Calculated properties

[PBE0@PBE] InPS4 (space group I-4), +1% biaxial strain in the (001) plane: calculated E_g^dir = 4.275 eV; vs experiment: unstrained InPS4 (I-4): band gap 3.44 eV
[LDA] MgBe2As2 (space group No. 164): theoretical density = 4.162 g cm⁻³, mean distance to the closest neighbouring atom = 2.363 angstrom, cell parameter a = 3.737 angstrom, c = 6.341 angstrom, mean bond length between the As site and its 4 nearest neighbours = 2.278 angstrom; vs experiment: a = 3.781 Å (Guinier powder X-ray diffraction)